Formula  Space group  System  experiment  Theory  Computed band gap [eV]
ZrS3  P21/m  -1.2% biaxial strain in the (001) plane  unstrained ZrS3 (P21/m): band gap 2.0 eV (roughly, at an unstated temperature)  LDA  0.78